Cd3InAlO6 (R3m) by SevenNet-l3i5 (machine-learned potential) → bulk elastic modulus 127 GPa
rhodium (Fm-3m) by PBEsol → bulk elastic modulus 303 GPa; vs experiment: bulk modulus = 267 GPa (fcc, 300 K)
YAl3O6 (R3) by PET-OMat-S (machine-learned potential) → bulk elastic modulus 183 GPa
cubic BaSnO3 (Pm-3m) by rigid-ion Morse (force field) → bulk elastic modulus 154 GPa; vs experiment: bulk modulus = 145.8 GPa (polycrystal, 95% dense, ultrasonic pulse-echo)
hafnium germanate (P-421m) by PBE → bulk elastic modulus 202 GPa; vs experiment: HfGeO4 (I41/a): bulk modulus = 242 GPa
Hf2ZrWC4 (C2/m) by PET-OMat-S (machine-learned potential) → bulk elastic modulus 254 GPa
Cd3ZnTe4 (P-43m) by PBEsol+D3(BJ) → bulk elastic modulus 49 GPa
IrAgNiAl9 (P4mm) by MACE-MPA-0 (machine-learned potential) → bulk elastic modulus 116 GPa
Mg2HfGeO6 (R3) by PBE → bulk elastic modulus 155 GPa
YScInN3 (P3m1) by PET-OMat-S (machine-learned potential) → bulk elastic modulus 162 GPa
Hf2SiGeO8 (Pmmm) by MACE-MPA-0 (machine-learned potential) → bulk elastic modulus 206 GPa
Si4GeSn3 (Cmm2) by PET-OMAD-S (machine-learned potential) → bulk elastic modulus 62 GPa